First-principles data

| Formula | Space group | System | Theory | Remark | Result | expt. |
|---|---|---|---|---|---|---|
| EuZrF6 | Cmme, #67 | - | PBE+U | - | net magnetization 0.88 μB/atom | - |
| wurtzite InAs | P63mc, #186 | - | GFN1-xTB (tight binding) | - | mean atomic volume 28.1 Å³/atom | InAs (F-43m): volume 27.79 Å³/atom (diffraction) |
| In2Te5 | I4/m, #87 | +2.25% uniaxial strain along [001] | PBEsol | - | unit cell dimension a 7.956 Å; unit cell dimension c 7.456 Å; density 6.105 g/cm^3; average nearest-neighbour interatomic distance 2.864 Å; minimum first-shell distance around In 2.838 Å; maximum first-shell In–neighbour separation r_max 2.838 Å | - |
| Li2NbPO6 | R3, #146 | - | PBE | - | shear modulus (VRH average) 42.90 GPa; modulus of elasticity (Hill average) 111.2 GPa; c11 266.7 GPa; c12 122.7 GPa; c13 10.94 GPa | - |
| ordered In0.5Ga0.5P0.5As0.5 | P-4m2, #115 | - | PET-OMat-S (machine-learned potential) | - | mean atomic volume 25.1 Å³/atom | - |
| Ti4ZnGeC2 | P-6m2, #187 | - | PET-MAD-S 1.6 (machine-learned potential) | - | mean atomic volume 13.4 Å³/atom | - |
| In2GaN3 | P3m1, #156 | - | r2SCAN | - | c33 289.8 GPa; c44 56.27 GPa; ν (Hill average) 0.310; H_V (empirical estimate) 9.982 GPa; longitudinal sound velocity v_l (polycrystalline) 6.006 km s⁻¹; speed of sound (shear waves, polycrystal) 3.149 km s⁻¹ | - |
| LaYS3 | P3m1, #156 | +1% uniaxial strain along [11-20], other dimensions held | MACE-MPA-0+D3(BJ) (machine-learned potential) | without LO-TO splitting | highest optical phonon frequency at Γ 282 cm-1 | - |
| ordered SnPtS3.5Se0.5 | Cm, #8 | +3% uniaxial strain along [100], other dimensions held | PBE+D3(BJ) | - | effective mass of electrons 0.51 m0 | - |
| GaAs | - | on the lattice of GaP | PBEsol | - | static ε_r 13.3 | unstrained GaAs (F-43m): static permittivity 12.9 (4 K, infrared optical data) |
| GaAl5Sb6 | P3m1, #156 | - | r2SCAN | doubtful: it includes the strain energy of another functional's geometry | E_f -0.27 eV per atom | - |
| Cu5NiSn2 | Amm2, #38 | - | PBEsol | - | E_f -0.06 eV per atom | - |
| KLaRu2O6 | Amm2, #38 | +3.6% biaxial strain in the (001) plane, other dimensions held | MACE-MPA-0 (machine-learned potential) | - | strain-induced change in total energy 34.55 meV/atom; average of the two in-plane principal stresses (tension taken as positive) 11.33 GPa | - |
| ordered Ge2.5Sn0.5N4 | Pm, #6 | - | PBE | - | minimum first-shell distance around Sn 1.980 Å; maximum first-shell Sn–neighbour separation r_max 2.044 Å | - |
| K2SbNbO6 | Fm-3m, #225 | - | MACE-MPA-0 (machine-learned potential) | without LO-TO splitting | highest optical phonon frequency at Γ 800 cm-1 | - |
| MgZn3O4 | P3m1 | +2.4% biaxial strain in the (0001) plane | PET-OMAD-S+D3(BJ) (machine-learned potential) | - | strain-induced change in total energy 7.869 meV/atom; average of the two in-plane principal stresses (tension taken as positive) 4.328 GPa | - |
| MgCuO2 | Pmn21, #31 | - | PBE | - | net magnetization 0.22 μB/atom | - |
| ZnPtF6 | R-3, #148 | - | PW91 | - | calculated direct band gap 1.933 eV | - |
| SnO | Pmn21, #31 | -3% biaxial strain in the (010) plane, other dimensions held | r2SCAN+rVV10 | doubtful | reciprocal of the direction-averaged inverse hole effective mass 0.913 m0 | - |
| PbSi3CGe3 | Cm | - | PET-MAD-S 1.6 (machine-learned potential) | - | min. optical phonon freq. at Γ (imag. as negative) 84.67 cm-1 | - |
| ordered Mg0.5Zn0.5Se | P-4m2, #115 | - | PBE | without LO-TO splitting | highest optical phonon frequency at Γ 293 cm-1 | - |
| Na3AgH4O4 | Cm, #8 | -0.75% uniaxial strain along [010] | PBEsol | - | effective mass of electrons 0.41 m0 | - |
| Y2Fe17C3 | R-3m, #166 | - | r2SCAN | - | mean density of states in a window of roughly ±0.4 eV centred on E_F 0.539 states/eV per atom; spin polarization ratio near the Fermi energy -5.20 %; largest single-site spin moment (m_max) 2.818 μ_B | - |
| alpha-BeBr2 | - | -3.6% uniaxial strain along [001], other dimensions held | HSE06@PBE | - | calculated electronic band gap 6.47 eV | - |
| CdHgPBr | Pmm2, #25 | at 6 GPa | PBEsol | - | maximum first-shell Cd–neighbour separation r_max 2.679 Å; dilatation ΔV/V -12.52 % | - |
| hexagonal close-packed Al | - | - | r2SCAN | - | min. optical phonon freq. at Γ (imag. as negative) 163.2 cm-1 | - |
| VB2 | P63/mmc | - | r2SCAN | - | mean density of states in a window of roughly ±0.4 eV centred on E_F 0.209 states/eV per atom | - |
| ordered Cd0.25Hg0.25Zn0.5S | P3m1, #156 | - | PW91 | - | effective mass of electrons 0.10 m0 | - |
| ordered Mg0.5Cd0.25Hg0.25Te | Cm, #8 | +1.5% biaxial strain in the (001) plane, other dimensions held | MACE-MPA-0 (machine-learned potential) | - | strain-induced change in total energy 3.732 meV/atom; average of the two in-plane principal stresses (tension taken as positive) 1.085 GPa | - |
| ordered Zn0.5Hg0.5S | P-4m2, #115 | +1.5% uniaxial strain along [100], other dimensions held | PBE | - | min. optical phonon freq. at Γ (imag. as negative) 36.83 cm-1 | - |
| Nb4CN3 | Cmmm, #65 | - | PBEsol | - | unit cell dimension a 6.231 Å; lattice constant b 8.799 Å; unit cell dimension c 3.107 Å; density 8.297 g/cm^3; average nearest-neighbour interatomic distance 2.174 Å | - |
| PbWSe4 | P2/m, #10 | on the lattice of SnWSe4 | PBEsol | - | mean density of states in a window of roughly ±0.2 eV centred on E_F 0.370 states/eV per atom | - |